Computed values

Task: estimate the DFT (LDA) result for rock-salt ScN (space group Fm-3m) (P = 5 GPa).
Answer: density of states within about 0.2 eV of the Fermi level 0.036 states/eV per atom

Task: estimate the DFT-r2SCAN result for SnSi4C2Ge3 (space group Cm) (+2% biaxial strain in the (001) plane).
Answer: density of states within about 0.2 eV of the Fermi level 0.033 states/eV per atom, energy relative to the unstrained cell 9.455 meV/atom and mean in-plane stress, positive in tension 4.208 GPa

Q: What does RPBE give for V2O5 (space group I4/mmm)?
A: The density of states within about 0.2 eV of the Fermi level is 0.303 states/eV per atom.

Q: What does DFT-PBEsol give for CsCl-type CuTi?
A: The density of states within about 0.2 eV of the Fermi level is 0.893 states/eV per atom, the mean Fermi velocity is 2.827 10⁵ m/s, the spin polarisation near the Fermi level is -4.52 %, the largest spin moment on one atom is 0.574 μB and the energy relative to the P-6m2 structure is -147.5 meV/atom.

Task: estimate the DFT-PBEsol result for NiPt2CoSi2 (space group R3m) (P = 3 GPa).
Answer: density of states within about 0.2 eV of the Fermi level 0.653 states/eV per atom

Task: estimate the DFT-PBEsol result for MoReO6 (space group P4/mmm).
Answer: density of states within about 0.2 eV of the Fermi level 0.152 states/eV per atom

Task: estimate the DFT-PBE result for cubic perovskite MoCaO3 (P = 3 GPa).
Answer: density of states within about 0.2 eV of the Fermi level 0.361 states/eV per atom

Task: estimate the DFT-PBE result for WHfN2 (space group P-6m2) (biaxially strained by +2.4% in the (0001) plane, cell otherwise fixed).
Answer: density of states within about 0.2 eV of the Fermi level 0.334 states/eV per atom, mean Fermi velocity 2.659 10⁵ m/s, energy relative to the unstrained cell 26.56 meV/atom and mean in-plane stress, positive in tension 15.54 GPa

Q: What does AM05 give for CrMo2NbN4 (space group P2/m) (biaxially strained by +3% in the (100) plane, cell otherwise fixed) (remark: doubtful)?
A: The density of states within about 0.2 eV of the Fermi level is 0.579 states/eV per atom.

Experiment gives SnAg3 (Pmmn) a Young's modulus of 75 GPa (nanoindentation).
Q: What does optB88-vdW give for SnAg3 (space group Pm-3m)?
A: The density of states within about 0.2 eV of the Fermi level is 0.331 states/eV per atom, the shear modulus (Hill average) is 17.76 GPa, the Young's modulus (Hill average) is 49.54 GPa, the elastic constant C11 is 93.28 GPa, the elastic constant C12 is 71.31 GPa and the elastic constant C44 is 24.50 GPa.

Task: estimate the DFT-PBE result for FeB-type TiB.
Answer: density of states within about 0.2 eV of the Fermi level 0.509 states/eV per atom

Task: estimate the r2SCAN+D3(BJ) result for SnInAg6 (space group P4/mmm).
Answer: density of states within about 0.2 eV of the Fermi level 0.266 states/eV per atom

Q: What does DFT-PBEsol give for ordered SrIn0.8Al0.2 (space group P4/mmm) (in the Sr5Cd4Al lattice)?
A: The density of states within about 0.2 eV of the Fermi level is 0.551 states/eV per atom.

Q: What does r2SCAN+rVV10 give for Sn3CuO4 (space group P4mm) (+3% (001) biaxial strain)?
A: The density of states within about 0.2 eV of the Fermi level is 0.222 states/eV per atom, the energy relative to the unstrained cell is 18.45 meV/atom and the mean in-plane stress, positive in tension is 5.937 GPa.

Task: estimate the TPSS result for ZrRu3N4 (space group C2/m).
Answer: density of states within about 0.2 eV of the Fermi level 0.522 states/eV per atom

Q: What does DFT (LDA) give for CoCdB2 (space group Amm2) (at 2.5 GPa)?
A: The density of states within about 0.2 eV of the Fermi level is 0.537 states/eV per atom and the mean Fermi velocity is 3.020 10⁵ m/s.

Q: What does optB88-vdW give for Pt2SnSe6 (space group P-3m1) (in the SnPt2S6 lattice)?
A: The density of states within about 0.2 eV of the Fermi level is 0.234 states/eV per atom.

Task: estimate the DFT-PBE result for Al2Ti (space group Cmmm) (biaxially strained by +1.5% in the (001) plane, cell otherwise fixed).
Answer: density of states within about 0.2 eV of the Fermi level 0.456 states/eV per atom, energy relative to the unstrained cell 5.693 meV/atom and mean in-plane stress, positive in tension 3.581 GPa

Q: What does DFT-PBE give for Bi2Hg (space group P6/mmm)?
A: The density of states within about 0.2 eV of the Fermi level is 0.503 states/eV per atom, the mean Fermi velocity is 9.548 10⁵ m/s, the shear modulus (Hill average) is 12.77 GPa, the Young's modulus (Hill average) is 34.81 GPa, the elastic constant C11 is 63.17 GPa and the elastic constant C12 is 41.79 GPa.

Experimentally, Ni (Fm-3m) at ambient pressure has an ordered moment of 0.62 μB (for Ni, neutron scattering).
Task: estimate the DFT-r2SCAN result for hcp Ni (P = 4.5 GPa).
Answer: density of states within about 0.2 eV of the Fermi level 1.539 states/eV per atom, mean Fermi velocity 2.536 10⁵ m/s, spin polarisation near the Fermi level -81.34 % and largest spin moment on one atom 0.739 μB

Q: What does DFT-PBE give for NiIrRuSi6 (space group I4mm)?
A: The density of states within about 0.2 eV of the Fermi level is 0.414 states/eV per atom.

Task: estimate the RPBE result for AlCuMn2 (space group Pmmm).
Answer: density of states within about 0.2 eV of the Fermi level 0.753 states/eV per atom, mean Fermi velocity 3.323 10⁵ m/s, spin polarisation near the Fermi level -42.95 % and largest spin moment on one atom 2.742 μB

Q: What does DFT-PBE give for AlZnV2 (space group P4/mmm) (in the Mn2ZnAl lattice)?
A: The density of states within about 0.2 eV of the Fermi level is 0.644 states/eV per atom and the mean Fermi velocity is 3.246 10⁵ m/s.

Task: estimate the RPBE result for Sn2V3Nb3 (space group R32) (+0.8% (0001) biaxial strain).
Answer: density of states within about 0.2 eV of the Fermi level 1.285 states/eV per atom